First-principles data

With DFT-LDA, we obtain for Hg2Mn3S2Te3 in R3m (remark: not the ground state) a net magnetic moment μ of 1.48 μ_B/atom. With PET-MAD-S 1.6 (machine-learned potential), we obtain for ordered Mg0.5Zn0.5Al2O4 in R3m a frequency of the lowest Γ-point optical mode (negative values denote imaginary frequencies) of 199.3 1/cm, a directionally averaged lattice thermal conductivity κL at room temperature of 19.20 W m⁻¹ K⁻¹, a basal-plane (⊥ c) lattice thermal conductivity at room temperature of 17.50 W m⁻¹ K⁻¹, a c-axis component of the lattice thermal conductivity tensor at room temperature of 22.58 W m⁻¹ K⁻¹ and an orientation-averaged phonon thermal conductivity at room temperature for isotopically pure material of 19.83 W m⁻¹ K⁻¹. Calculations on NbTiRuC in P-6m2 with GGA-PBEsol yield a mean atomic volume of 12.9 Å³ per atom. With DFT-LDA, we obtain for bcc chromium a mean atomic volume of 10.9 Å³ per atom. When it is measured, the volume is 11.99 Å³/atom (diffraction). Calculations on CoNi2Ga in P4/mmm with PET-OMat-S (machine-learned potential) yield a mean atomic volume of 11.5 Å³ per atom. Calculations on Y2ScInN4 in P4/mmm (-1.5% biaxial strain in the (001) plane, other dimensions held) with r²SCAN yield a frequency of the lowest Γ-point optical mode (negative values denote imaginary frequencies) of -157.0 1/cm. With GGA-PBEsol, we obtain for RaAlInTe4 in I222 (uniaxially strained by -1.2% along [100]) a mean atomic volume of 36.3 Å³ per atom. Calculations on CaNiPdSi2 in I-4m2 with r²SCAN yield a ΔEf of -0.71 eV atom⁻¹. Calculations on BeCdSe2 in Pmc2_1 with PET-OMAD-S (machine-learned potential) yield a bulk elastic modulus of 61 GPa. With rVV10, we obtain for TlSnCl3 in R-3 an electron band mass of 1.00 m₀. Calculations on NaTlSeTe in I212121 with r²SCAN yield a frequency of the lowest Γ-point optical mode (negative values denote imaginary frequencies) of 32.08 1/cm. Calculations on Ba2AgP in R-3m with GGA-PBEsol yield a frequency of the lowest Γ-point optical mode (negative values denote imaginary frequencies) of 57.05 1/cm. With GGA-PBEsol, we obtain for Ga3AlSbP3 in Pm a G_Hill of 42.68 GPa, a Young's modulus (Voigt–Reuss–Hill average) of 107.5 GPa, a ν (Hill average) of 0.260, a Vickers hardness predicted by an empirical model of 6.444 GPa and an isotropic aggregate VP of 5.571 km s⁻¹. With vdW-DF3-opt1, we obtain for Al5N2P2As in R3m a density of states N(E) averaged over approximately EF ± 0.2 eV of 0.062 states/eV per atom. With GGA-PBEsol, we obtain for GaAlAsN in Pmc2_1 a frequency of the lowest Γ-point optical mode (negative values denote imaginary frequencies) of 68.07 1/cm. With GGA-PBEsol, we obtain for MgP2O6 in P-31m a bulk elastic modulus of 176 GPa.